Computed values

We ran GFN1-xTB (tight binding) on Ga4P2AsSb [Pmm2] and found that its shear modulus (VRH average) is 31.53 GPa, its Hill-averaged Young's modulus is 81.02 GPa, its Poisson's ratio (Voigt–Reuss–Hill average) is 0.285, its empirically predicted hardness H_V is 4.761 GPa, its longitudinal sound speed in the polycrystalline material is 4.777 km s⁻¹ and its polycrystalline shear wave velocity is 2.620 km s⁻¹.
We ran PBE on a two-dimensional structure of Sb₂S₃ (in-plane ε_xx = ε_yy = +1.6%) and found that its ionization potential (IP) is 5.74 eV.
When Ba2YGaS5 [Cmc21] is calculated with HSE06, the calculated VBM–CBM gap is 2.69 eV.
When MgIn₃ [Pm-3m] (in the NaIn₃ lattice) is calculated with MACE-MPA-0 (machine-learned potential), the longitudinal sound speed in the polycrystalline material is 2.360 km s⁻¹, the polycrystalline shear wave velocity is 0.955 km s⁻¹ and the elastic-constant Debye temperature T_D is 108.4 K.
When Cd₂HgS₃ [I-4m2] is calculated with SevenNet-0 (machine-learned potential) (remark: without LO-TO splitting), the maximum zone-center phonon frequency (no LO-TO splitting) is 267 cm-1.
We ran PBEsol on B2 AlRu and found that its elastic constant C44 is 135.8 GPa, its Poisson's ratio (Voigt–Reuss–Hill average) is 0.277, its longitudinal sound speed in the polycrystalline material is 6.806 km s⁻¹, its polycrystalline shear wave velocity is 3.781 km s⁻¹ and its elastic-constant Debye temperature T_D is 530.0 K. Experimentally, it has a Poisson's ratio of 0.28 (polycrystal, experimental column of Table 8).
We ran optB88-vdW on LiNb₂O₅ [Pnma] (in the LiV₂O₅ lattice) (remark: doubtful: a missing or small moment may come from starting with too little spin, or none) and found that its density of states within about 0.4 eV of the Fermi energy is 0.302 states/eV per atom.
We ran rSCAN on LaGaAl₂Sb₄ [Cm] (in the InGaAl₂Sb₄ lattice) and found that its calculated VBM–CBM gap is 0.25 eV.